First-principles data

| formula | symmetry | system | experiment | theory | remark | result |
|---|---|---|---|---|---|---|
| La2CdO2 | Fmmm | - | - | vdW-DF2 | - | average volume per atom 24.7 Å³/atom |
| Sn2InNi3 | P6/mmm | +1.5% biaxial strain in the (0001) plane | - | PBEsol | - | lowest Γ-point phonon frequency excluding acoustic modes (imaginary reported as negative) 84.58 cm-1 |
| AlGaAsSb | Pmc21 | +0.5% biaxial strain in the (100) plane | - | HSE06 | - | cell parameter a 4.167 Å; b lattice parameter 7.259 Å; lattice parameter c 6.906 Å; volumetric mass density 4.664 g/cm^3; mean NN distance 2.522 Å; shortest center-to-vertex distance in the Sb coordination polyhedron 2.638 Å |
| AlGa2P2Sb | Cm | - | - | r2SCAN | - | enthalpy of formation -0.43 eV per atom |
| Ag2CdZr | I-4m2 | - | - | PBEsol | - | DOS near EF (about ±0.2 eV) 0.408 states/eV per atom; average band velocity magnitude at EF 4.920 10⁵ m/s; Voigt–Reuss–Hill shear modulus 32.82 GPa; E_VRH 90.00 GPa; free-carrier plasma energy averaged over all directions 3.889 eV; product of resistivity and electron mean free path, averaged over directions 17.42 10⁻¹⁶ Ω m² |
| TlYGeBr6 | P312 | - | - | r2SCAN | - | lowest Γ-point phonon frequency excluding acoustic modes (imaginary reported as negative) 18.02 cm-1; relative permittivity εr (electronic contribution, averaged over directions) 3.939; long-wavelength refractive index n∞ averaged over polarisation directions 1.985; linear birefringence (e-ray index minus o-ray index) -0.105 |
| Zn4Cd2S2TeSe3 | C2 | - | - | PBEsol | - | lowest Γ-point phonon frequency excluding acoustic modes (imaginary reported as negative) 51.09 cm-1 |
| YLaSeTe | R3m | - | - | r2SCAN | - | volumetric mass density 6.240 g/cm^3; mean NN distance 2.970 Å; cell parameter a 4.302 Å; lattice parameter c 21.64 Å; ⟨d⟩ from the Te site to its 6 NNs 3.214 Å |
| scheelite-type ScVO4 | I41/a | - | - | PBEsol | - | Voigt–Reuss–Hill shear modulus 38.68 GPa; E_VRH 108.0 GPa; elastic stiffness coefficient c11 299.1 GPa; elastic stiffness coefficient c12 147.5 GPa; elastic stiffness coefficient c13 111.0 GPa; elastic stiffness coefficient c33 235.4 GPa |
| Bi2ScNaO6 | R3 | - | - | MACE-MPA-0 (machine-learned potential) | - | K0 95 GPa |
| InAu4Ni | P4/mmm | on the lattice of NiAu4Ag | - | SevenNet-l3i5 (machine-learned potential) | without LO-TO splitting | highest Γ-point phonon frequency 163 cm-1 |
| WTiC | P31m | - | - | HSE06 | - | average volume per atom 12.3 Å³/atom |
| InAlSSe | Pm | - | - | PET-MAD-S 1.6+D3(BJ) (machine-learned potential) | - | average volume per atom 25.5 Å³/atom |
| ZrSc3 | P4/mmm | - | - | r2SCAN | - | DOS near EF (about ±0.2 eV) 1.479 states/eV per atom; average band velocity magnitude at EF 2.303 10⁵ m/s; Voigt–Reuss–Hill shear modulus 27.02 GPa; E_VRH 70.56 GPa; elastic stiffness coefficient c11 109.7 GPa; elastic stiffness coefficient c12 18.74 GPa |
| hexagonal Pd2Ge | P-62m | - | - | r2SCAN+D3(BJ)-ATM | - | DOS near EF (about ±0.2 eV) 0.234 states/eV per atom |
| LaYGaZn | F-43m | on the lattice of LaYGaAl | - | r2SCAN+D3(BJ) | - | DOS near EF (about ±0.2 eV) 0.757 states/eV per atom; average band velocity magnitude at EF 3.300 10⁵ m/s |
| Al3P2As | I-4m2 | +1.5% biaxial strain in the (001) plane | - | GFN1-xTB (tight binding) | - | average volume per atom 21.7 Å³/atom |
| ThLi2Br6 | P-31m | - | - | rVV10 | - | enthalpy of formation -1.94 eV per atom |
| GaMo6Ti | Amm2 | - | - | PBEsol | - | enthalpy of formation -0.07 eV per atom |
| cubic perovskite strontium ferrate(IV) | - | - | saturation moment per atom 0.7 μB (in a saturating field, 4 K, pulsed-field magnetization along [111]) | WC | - | magnetization M 0.70 Bohr magnetons per atom |
| R-diniobium pentoxide | - | - | volume 14.64 Å³/atom (diffraction) | rVV10 | - | average volume per atom 14.4 Å³/atom |
| CdAlAsSe | R3m | - | - | r2SCAN | - | average volume per atom 25.4 Å³/atom |
| SnSrP2O8 | P-3 | - | - | HSE06 | - | me* 0.58 m0 |
| Zn2MgS2Se | I-4m2 | - | - | PET-MAD-S 1.6 (machine-learned potential) | - | elastic stiffness coefficient c44 38.16 GPa; Poisson's ratio (Hill) 0.312; longitudinal wave velocity of the polycrystalline aggregate 5.170 km/s; polycrystalline shear wave velocity 2.700 km/s; Debye characteristic temperature from elastic data 322.8 K |
| Ga2NSb | Pmc21 | - | - | HSEsol+SOC | - | calculated energy gap 0.00 eV |
| InGa2N2Sb | Cm | - | - | PBEsol | - | volumetric mass density 6.583 g/cm^3; mean NN distance 2.114 Å; cell parameter a 11.81 Å; b lattice parameter 3.385 Å; lattice parameter c 5.567 Å; lattice parameter β (conventional cell) 113.7 degrees |
| Ga3Sc4N7 | Immm | - | - | HSE06 | - | calculated direct gap Eg,dir 2.353 eV |
| GaSCl | R3m | on the lattice of AlSCl | - | HSE06+BSE | - | binding energy Eb of the lowest-energy direct exciton 0.371 eV; lowest bright exciton energy 3.661 eV; refractive index at 589 nm including excitonic effects 2.260 |
| In2AuAg3La2Mg2 | C2 | on the lattice of Mg2La2Ag3AuAl2 | - | PBEsol | - | lowest Γ-point phonon frequency excluding acoustic modes (imaginary reported as negative) 34.93 cm-1 |
| ZnYGaSn | Pmmm | - | - | HSE06 | - | calculated energy gap 0.00 eV |
| B2NP | Pmn21 | +1.8% shear strain between [100] and [010] | - | B1WC | - | calculated direct gap Eg,dir 1.665 eV |
| Al2Ga2InP5 | I-4m2 | - | - | r2SCAN | - | K0 85 GPa |